{"formula": "TiMn2", "sg": "P63/mmc", "xc": "vdW-DF-cx", "net magnetic moment μ [μB/atom]": 0.00}
{"formula": "CsMnBr3", "sg": "P6_3/mmc", "xc": "B3LYP", "spin magnetic moment μ_S on the manganese atom [Bohr magnetons]": 4.54, "observed": "ordered moment 3.5 μB (CsNiCl3 type, for Mn, 4.5 K)"}
{"formula": "Mn7SiO12", "sg": "I4_1/acd", "xc": "r2SCANh", "average volume per atom [A^3/atom]": 10.3, "observed": "volume 10.19 Å³/atom (diffraction)"}
{"formula": "BaGd2CuO5", "sg": "Pnma", "xc": "HSEsol", "spin magnetic moment μ_S on the gadolinium atom [Bohr magnetons]": 6.87, "spin magnetic moment μ_S on the copper atom [Bohr magnetons]": 0.70}